Calculated properties

Q: What does PET-OMAD-S (machine-learned potential) give for an arsenic dopant on a sulfur site (next to 1 Mo and 2 Ta) in orthorhombic TaMoS$_4$ in #59 (substitution level 1/16) (remark: doubtful: it includes the strain energy of another functional's geometry)?
A: The energy of substitution is 2.09 eV.

Task: estimate the PBE+D3(BJ) result for monoclinic NbSSe in #8.
Answer: average volume per atom 20.0 A^3/atom

Q: What does r²SCAN+rVV10 give for the CuAu-type NaBi(110) surface (film 12.0 angstroms in thickness) (remark: doubtful: it includes the strain energy of another functional's geometry)?
A: The specific surface energy is 0.43 J/m2.

Task: estimate the r²SCAN result for the alpha-Co$_2$Si(100) surface (film 9.8 angstroms in thickness) (remark: doubtful).
Answer: work function φ 4.44 eV

Q: What does AM05 give for the (101) surface of TaP4 in P4/mmm (8.1 Å film)?
A: The density of electronic states g(E) within roughly 0.2 eV on either side of the Fermi level is 0.536 states/eV per atom.

Q: What does PBEsol give for a neutral W vacancy in WO3 in P4/nmm (32-atom cell)?
A: The net spin magnetic moment per cell is 4 μB and the maximum local spin moment is 2.105 μB.

Task: estimate the r²SCAN result for a two-dimensional crystal of rhombohedral InSe in #160 (number of layers: 1).
Answer: VBM depth below vacuum 6.30 eV

Task: estimate the PBEsol result for L12 Cu3Ag in Pm-3m.
Answer: bulk modulus 151 GPa

Task: estimate the AM05 result for neutral interstitial hydrogen in orthorhombic TiTaMo$_2$Si$_8$ in #21 (24-atom supercell).
Answer: density of electronic states g(E) within roughly 0.4 eV on either side of the Fermi level 0.368 states/eV per atom

Task: estimate the PBEsol result for rhombohedral KCu$_3$O$_2$ in #166.
Answer: computed largest gap near E$_F$ 1.275 eV and computed HOMO-LUMO energy gap ΔE$_{HL}$ 1.275 eV

Task: estimate the PBEsol result for As substituting for S in HfOS in P213 (1 in 8).
Answer: lattice parameter a 5.646 Å, mean distance between the dopant and its 11 nearest neighbours 2.938 Å and lattice volume change on a per-atom basis 0.862 %

Task: estimate the PET-OMat-S (machine-learned potential) result for a neutral nitrogen monovacancy (site 3 of 4) in rhombohedral Sc$_6$InN$_7$ in #166 (42-atom simulation cell, with respect to the elemental phases).
Answer: energy of formation 3.48 eV

Q: What does vdW-DF2 give for monoclinic VSn$_2$PtS$_8$ in #3 (remark: doubtful: the cell's symmetry or starting geometry may have kept it from a lower structure)?
A: The density of electronic states g(E) within roughly 0.4 eV on either side of the Fermi level is 0.364 states/eV per atom.

Task: estimate the PBEsol result for monoclinic Be$_2$CdZnTe$_2$Se$_2$ in #8.
Answer: bulk modulus 58 GPa

Task: estimate the PBEsol result for the (10-10) surface of Sc2InN3 in P-3m1 (11.2 Å film).
Answer: mean nearest-neighbor separation 2.122 Å, film thickness measured between the outermost atomic centers 10.07 Å and shortest nearest-neighbor distance 1.991 Å

Q: What does r²SCAN give for a (100)-oriented slab of RuCo$_2$ (~9 Å thick ({10-12} of the parent hexagonal lattice), outermost Co replaced by Ir)?
A: The density of electronic states g(E) within roughly 0.2 eV on either side of the Fermi level is 1.053 states/eV per atom, the spin polarisation near the Fermi level is -13.04 % and the maximum local spin moment is 1.852 μB.

Task: estimate the PBEsol result for Si7C in Cm.
Answer: computed VBM–CBM gap 0.00 eV

Task: estimate the PET-MAD-S 1.6+D3(BJ) (machine-learned potential) result for rhombohedral InSbSeTe$_2$ in #160.
Answer: isotropic shear modulus μ (Hill approximation) 6.36 GPa, E$_{Hill}$ 17.83 GPa, elastic constant C$_{11}$ 59.27 GPa, elastic constant C$_{12}$ 39.25 GPa, elastic constant C$_{13}$ 16.93 GPa and elastic constant C$_{33}$ 33.00 GPa

Task: estimate the PBEsol result for a neutral gallium monovacancy in trigonal GaAlSb$_2$ in #156 (36-atom simulation cell, with respect to the elemental phases) (remark: doubtful).
Answer: energy of formation 2.08 eV

In the lab, SiO2 (phase not stated) shows an electron affinity of 0.9 eV.
Task: estimate the HSE06@PBE result for the orthorhombic SiO$_2$(110) surface in #20 (film 13.2 angstroms in thickness).
Answer: electron affinity (EA) 3.94 eV

Q: What does WC give for the wurtzite AlP(11-20) surface (film 9.7 angstroms in thickness)?
A: The VBM depth below vacuum is 5.86 eV.

When CdSe (P63mc) is measured, the electron affinity is 4.95 eV (approximate value).
Q: What does PBE give for the wurtzite CdSe(10-10) surface in #186 (film 3.7 angstroms in thickness)?
A: The electron affinity (EA) is 3.81 eV.

Q: What does SevenNet-0 (machine-learned potential) give for an oxygen dopant on a nitrogen site in hexagonal TiN in #194 (substitution level 1/18)?
A: The energy of substitution is -1.79 eV.

Q: What does PBEsol give for the fergusonite LaNbO$_4$(010) surface (film 11.4 angstroms in thickness)?
A: The VBM depth below vacuum is 6.88 eV.

In the lab, KLaPdO3 (C2/m) shows a volume of 15.97 Å³/atom (294 K, diffraction).
Task: estimate the MACE-MPA-0 (machine-learned potential) result for monoclinic KLaPdO$_3$ in #12.
Answer: average volume per atom 16.8 A^3/atom

Task: estimate the WC result for a two-dimensional crystal of Mo$_2$S$_3$Se.
Answer: hole effective mass (harmonic mean over directions) 2.497 m0

Q: What does SevenNet-l3i5 (machine-learned potential) give for tetragonal Mg$_2$Zn$_3$O$_5$ in #119?
A: The bulk modulus is 125 GPa.

Q: What does PBE give for the trigonal BaCd$_2$P$_2$(10-11) surface in #164 (film 6.9 angstroms in thickness)?
A: The specific surface energy is 0.34 J/m2.

Q: What does PBEsol+D3 give for tetragonal Li$_4$NF in #88?
A: The electron effective mass m* is 0.47 m0.

Q: What does r²SCAN give for trigonal In$_4$Ga$_2$NSb$_5$ in #156?
A: The density of electronic states g(E) within roughly 0.4 eV on either side of the Fermi level is 0.109 states/eV per atom.

Task: estimate the LAK result for orthorhombic Al$_3$PAs$_2$ in #44 (remark: doubtful).
Answer: electron effective mass m* 0.34 m0

Q: What does PBEsol give for the orthorhombic MoWSi$_4$(010) surface in #65 (film 11.7 angstroms in thickness)?
A: The mean nearest-neighbor separation is 2.549 Å, the film thickness measured between the outermost atomic centers is 10.25 Å and the shortest nearest-neighbor distance is 2.507 Å.